First-principles data

PBE+D3(BJ) run on 1T-HfS2 (space group P-3m1), sheet, 5 layers finished: ionisation energy = 6.24 eV
PBE+D3(BJ) run on ordered MoSe0.5S1.5 (space group Cm, #8), two-dimensional crystal, 2 layers finished: average nearest-neighbor distance = 2.420 angstrom, thickness excluding van der Waals radii = 9.624 angstrom, mean interlayer distance = 6.160 angstrom
DFT-PBEsol run on MnFeNi (space group I4mm, #107) (remark: doubtful) finished: compression modulus = 218 GPa
DFT (LDA) run on Ba3ZrTiSnO9 (space group Amm2, #38) finished: directionally averaged hole effective mass (harmonic mean) = 1.273 m0
RPBE run on MoN (space group P6_3/mmc, #194) finished: DOS within ~0.4 eV of E_F = 0.425 states/eV per atom
DFT-PBE run on KMgAs (space group Pmmn, #59), Li_Mg center, under -3% of biaxial strain in the (100) plane (on the ordered crystal's own axes), 1 in 8 finished: ΔE_sub = 0.80 eV
r2SCAN+D3(BJ) run on BiSb3Se2Te4 (space group Cm, #8) (remark: doubtful: the gap is so narrow that the bands may be crossed or inverted) finished: theoretical minimum direct band gap = 0.064 eV
DFT-PBE run on cubic perovskite SrTiO3 finished: atomic volume = 12.3 A^3/atom; vs measured: volume = 11.85 Å³/atom (diffraction)